Calculations on BeCd2ZnTe4 (space group #160) with PBE0+SOC (remark: without LO-TO splitting) yield a top zone-centre optical mode of 470 1/cm. With r²SCAN+D3(BJ), we obtain for orthorhombic CuGeO3 (-0.5% biaxial strain in the (001) plane) (remark: not the ground state; without LO-TO splitting) a top zone-centre optical mode of 866 1/cm. Measurements on unstrained CuGeO3 (orthorhombic, Pmma) find a highest zone-centre phonon of 880 cm⁻¹ (powder, 300 K, FT-Raman spectroscopy). Calculations on Ca2AuCu (space group Fm-3m) with vdW-DF-cx (remark: without LO-TO splitting) yield a top zone-centre optical mode of 227 1/cm. Calculations on L10 NbIr (-1.5% uniaxial strain along [100]) with PBEsol (remark: without LO-TO splitting) yield a top zone-centre optical mode of 213 1/cm. With HSE06, we obtain for Sn2Si2CGe3 (space group #38) (at 2 GPa) (remark: without LO-TO splitting) a top zone-centre optical mode of 555 1/cm. With PBEsol, we obtain for RbZnInBr6 (space group #149) (remark: without LO-TO splitting) a top zone-centre optical mode of 194 1/cm. Calculations on Pb4GeS4Se (space group #160) (on the lattice of Pb4SnS4Se) with HSE06 (remark: without LO-TO splitting) yield a top zone-centre optical mode of 234 1/cm. With HSEsol, we obtain for ZrRuRhGa (space group #216) (remark: without LO-TO splitting) a top zone-centre optical mode of 231 1/cm.